In the lab, MnSb2O6 (P-31m) shows a saturation moment per atom of 0.5444 μB (powder, in a saturating field, 2.4 K, pulsed-field magnetisation up to 25 T). r2SCAN+U+rVV10 predicts that PbSb2O6-type MnSb₂O₆ has a magnetic moment of 0.00 μ_B/atom.
DFT (r2SCAN) predicts that Bi2SnS5 (Pbam) has a relative mass taken up as O₂ in the first step of 4.6 %.
r2SCAN+rVV10 predicts that Ba₂Bi (I4/mmm) has a magnetic moment of 0.00 μ_B/atom.
r2SCANh predicts that K2TiO3 (Cmc21) has a ΔE vs. competing phases of 31 meV per atom.
DFT (r2SCAN) predicts that CaRu₂Si₂ (I4/mmm) has a volume per atom of 16.9 Å³/atom.
r2SCAN+rVV10 gives Mg₂RuCd (Fm3̄m) a density ρ of 6.51 g/cm³, a cohesive energy of 2.88 eV per atom and an electronic DOS g(E_F) of 0.437 per eV per atom.
DFT (r2SCAN) predicts that EuBrF (R3̄m) has a computed E_g^dir of 0.84 eV.
hybrid DFT (HSE06) gives NbI4 (Cmc21) a computed band gap of 1.01 eV.
DFT (r2SCAN) gives U₃Pt₂Si₄ (P6̄2m) a computed band gap of 0.00 eV.
r2SCAN+rVV10 predicts that LiH4BO4 (P2) has an E_nonpolar − E_polar of 202.2 meV per atom and a polarisation switching energy barrier E_b of 202.2 meV per atom.
r2SCAN+rVV10 gives CaZn2Sb2 (P-3m1) a density ρ of 5.48 g/cm³, a ΔE vs. competing phases of -40 meV per atom and a cohesive energy of 2.79 eV per atom.
DFT (r2SCAN) predicts that GdBi6Te2 (P-3m1) has a magnetic moment of 0.00 μ_B/atom.
DFT (r2SCAN) gives RbLiSi₂ (Fd3̄m) a formation energy of -0.13 eV per atom.
DFT (r2SCAN) predicts that K₄Fe₃RuO₈ (P4̄) has a volume per atom of 16.1 Å³/atom.
r2SCAN+rVV10 gives NaCr2O4 (P21/m) a shear modulus of 46 GPa and an E of 119 GPa.
r2SCAN+U gives Na₄Mn₂(P₂O₇)F₆ (P2/c) (remark: the magnetic order is undecided) a maximum local magnetic moment of 3.29 μ_B, a volume magnetization μ_0M of 0.00 T and a FM stabilisation energy against the most favourable competing order of -2 meV per magnetic atom.